Calculated properties

crystal	symmetry	lab value	method	volume [Å³/atom]
Mg3In13	Amm2	-	r2SCAN meta-GGA	24.9
Ba₂S₃	Cm	-	r2SCAN+rVV10	30.9
La₉YIn₂	P4/mmm	-	r2SCAN meta-GGA	34.3
ZrAgGa₂	P4/mmm	-	r2SCAN meta-GGA	17.5
Mn₂AsPO₇	Cm	-	r2SCAN+U	12.1
Ca₃SbP	Cmcm	-	r2SCAN+rVV10	29.7
Ca₃LaCo₈P₈	P4/mmm	-	r2SCAN meta-GGA	14.5
ordered Zr₀.₅Ti₀.₅O₂	P2₁2₁2	-	r2SCAN meta-GGA	11.4
SrMg₂In₉	P4/mmm	-	r2SCAN meta-GGA	25.6
Na2CrVN4	I-4	-	r2SCAN meta-GGA	13.3
Ni13Ga3Ge6	P3121	-	r2SCAN meta-GGA	12.0
CsCe₂NiS₅	Immm	-	r2SCAN meta-GGA	24.3
FeGeOS	Pca2₁	-	r2SCAN meta-GGA	17.3
K₄BaNp₃O₁₂	Im-3m	-	r2SCAN meta-GGA	16.8
Pt₃Au₂	R-3m	-	r2SCAN meta-GGA	16.1
C₈H₁₂N₂O₆	P2₁	-	r2SCAN+rVV10	8.7
Cs₂TaNiSe₄	C2/c	-	r2SCAN+rVV10	32.7
CaAg₂Zn₁₀	Fmmm	-	r2SCAN meta-GGA	16.2
K₂ZrSi₂O₇	P2₁/c	volume 14.20 Å³/atom (diffraction)	r2SCAN meta-GGA	14.1
BaLa₂Mg₂In₂	R-3m	-	r2SCAN meta-GGA	33.0
Ca₄Cu₅O₁₀	Cmme	-	r2SCAN meta-GGA	12.2
RbLiThCl₆	P-31c	-	r2SCAN+rVV10	31.7
Rh₁₃Al₂	P-1	-	r2SCAN meta-GGA	13.7
Nb2NiSe6	C2/m	-	r2SCAN+rVV10	21.8